{"compound": "PdCs2Br3Cl", "space_group": "#38", "method": "optB88-vdW", "calculated energy gap [eV]": 1.21}
{"compound": "ordered CdSe0.5Te0.5", "space_group": "#160", "system": "(0001)-plane biaxial strain: +3%, cell clamped out of plane", "method": "Stillinger-Weber (force field)", "E_strain [meV per atom]": 18.51, "average in-plane stress (tensile positive) [GPa]": 3.080}
{"compound": "ordered HfTe0.5Se0.5S", "system": "two-dimensional structure", "method": "rSCAN", "calculated energy gap [eV]": 0.91}
{"compound": "ZnTe", "space_group": "P6422", "method": "MACE-MPA-0 (machine-learned potential)", "atomic volume [Å³ per atom]": 26.6, "experimental value": "ZnTe (F-43m): volume = 28.08 Å³/atom (diffraction)"}
{"compound": "TiOCl", "system": "two-dimensional structure, both in-plane lattice constants changed by -2.4%", "method": "PBEsol", "work function φ [eV]": 5.12}
{"compound": "MnNi2Co", "space_group": "#10", "method": "r²SCAN", "total magnetic moment per atom [Bohr magnetons per atom]": 1.60}
{"compound": "Pt2SSe3", "space_group": "P2/m", "method": "PBE+D3(BJ)", "minimum distance from S to its nearest neighbors [Å]": 2.413, "largest S–ligand distance in the first coordination shell [Å]": 2.428}
{"compound": "Sr2SbTaO6", "space_group": "#123", "method": "PBE", "ρ_calc [g/cc]": 6.435, "mean nearest-neighbor separation [Å]": 2.220, "a-axis length [Å]": 4.186, "unit-cell edge length c [Å]": 8.453, "Sb-site bond length averaged over the 6 nearest neighbours [Å]": 2.154}
{"compound": "NiTe", "space_group": "P63/mmc", "method": "PET-OMat-S (machine-learned potential)", "atomic volume [Å³ per atom]": 18.6}
{"compound": "SnTiSr2O6", "space_group": "#87", "system": "biaxial ε_∥ = -1.5%, (100) plane", "method": "rigid-ion Morse (force field)", "remark": "doubtful", "atomic volume [Å³ per atom]": 12.5}
{"compound": "FeLiCs4Br8", "space_group": "#123", "method": "PBEsol", "largest local spin magnetic moment μ_spin [μ_B]": 2.515}
{"compound": "ordered Ba0.5Sr0.5MnO3", "space_group": "#187", "system": "treated as non-magnetic", "method": "PBE", "total energy relative to the ferromagnetically initialized calculation [meV per Mn atom]": 621.9}